C40 CrSi2, (0001)-plane biaxial strain: +0.75% by LC-ωPBE -> calculated smallest direct gap 6.132 eV [expt.: unstrained CrSi2 (P6222): smallest direct gap = 0.67 eV (optical absorption)]
LiNi4Sb2 (No. 166) by PBEsol -> formation energy -0.21 eV/atom
Sn2WMoSe8 (No. 156), +4.5% shear, axes [0001] and [1-100] by BEEF-vdW -> density of states within about 0.4 eV of the Fermi level 0.276 states/eV per atom
Mg3P2 (No. 12) by HSE06 -> density 2.256 g/cm³, mean distance to the nearest neighbour 2.527 Å, lattice constant a 15.71 Å, lattice constant b 3.986 Å, lattice constant c 9.671 Å, β of the conventional cell 100.6 ° [expt.: Mg3P2 (cubic, anti-Mn2O3 type, Ia-3): density = 2.06 g/cm³]
V2RhCo (No. 123) by SCAN+rVV10 -> calculated band gap 0.00 eV
Te2O2SeS (No. 6), (001)-plane biaxial strain: +2% by rev-vdW-DF2 (remark: doubtful: it relaxed to a cell whose proportions differ from the given one's by over 8%) -> volume 19.5 Å³/atom
PdFe (No. 221) by r2SCAN (remark: not the ground state) -> formation energy -0.02 eV/atom
Zr2WSi2 (P4/mbm) by vdW-DF3-opt1 -> density of states within about 0.2 eV of the Fermi level 0.332 states/eV per atom
BaSn7P10 (P1) by PET-MAD-S 1.6+D3(BJ) (machine-learned potential) (remark: without LO-TO splitting) -> highest zone-center phonon 346 cm-1
HfZr2Ru4Ge2Si2 (Immm) by r2SCAN -> volume 15.9 Å³/atom
HfSnPtTe6 (Cm) by MACE-MPA-0 (machine-learned potential) -> volume 31.2 Å³/atom
Hf3PdSi3 (No. 12) by r2SCAN -> density 10.34 g/cm³, mean distance to the nearest neighbour 2.520 Å, lattice constant a 10.04 Å, lattice constant b 3.866 Å, lattice constant c 12.78 Å, β of the conventional cell 110.0 °
hexagonal VSi2, under uniaxial strain of -1% in the [0001] direction by LDA -> density of states within about 0.2 eV of the Fermi level 0.566 states/eV per atom
Mo3C2 (No. 127) by PBEsol -> volume 10.8 Å³/atom
C20H20F6O4PS12 (No. 2) by r2SCAN+D3(BJ) -> volume 11.7 Å³/atom [expt.: volume = 12.20 Å³/atom (293 K, diffraction)]
AgNi2AsO6 (No. 146), FM ordering by PBEsol -> calculated band gap 0.00 eV